Simulation summary

- FeNiOF₃ (space group Pmn2₁, orthorhombic): r2SCAN+U average volume per atom 12.0 Å3/atom
- hexagonal HgO (space group P3121): r2SCAN+D4 average volume per atom 16.4 Å3/atom; vs experiment: HgO (Imm2): volume 16.13 Å³/atom (diffraction)
- Li2CuAs (space group P63/mmc): r2SCAN average volume per atom 14.8 Å3/atom
- LaMgCo4 (space group F-43m): PBE average volume per atom 15.3 Å3/atom
- SnTiSr₂O₆ (space group P2₁/c, monoclinic): r2SCAN average volume per atom 12.6 Å3/atom
- Li4WO5 (space group P-1): r2SCAN average volume per atom 8.8 Å3/atom
- Rh₂YSi₂ (space group I4/mmm, tetragonal): PBE average volume per atom 16.5 Å3/atom
- CaTiF6 (space group Imma): r2SCAN average volume per atom 22.1 Å3/atom; vs experiment: CaTiF6 (R-3m): volume 16.99 Å³/atom (diffraction)
- MnKCsSe₄ (space group Cc, monoclinic): r2SCAN average volume per atom 34.5 Å3/atom
- Zr3N2Se2Br2 (space group C2/m): r2SCAN+rVV10 average volume per atom 24.0 Å3/atom
- dipotassium manganate (K₂MnO₄) (space group C2/m, monoclinic): r2SCAN+U average volume per atom 16.5 Å3/atom; vs experiment: K2MnO4 (Pnma): volume 16.65 Å³/atom (diffraction)
- double perovskite Cs2NaMoCl6 (space group Fm-3m): PBE average volume per atom 29.7 Å3/atom
- kesterite SnCdAg₂Se₄: r2SCAN+rVV10 average volume per atom 27.6 Å3/atom
- InGeTe (space group P3̄m1, trigonal), no spin: r2SCAN+rVV10 average volume per atom 31.0 Å3/atom
- Nb₂Ta₂YN₅ (space group R3̄m, rhombohedral): PBE average volume per atom 11.4 Å3/atom
- Ga₉Pd₂Lu₃ (space group Immm, orthorhombic): r2SCAN average volume per atom 17.4 Å3/atom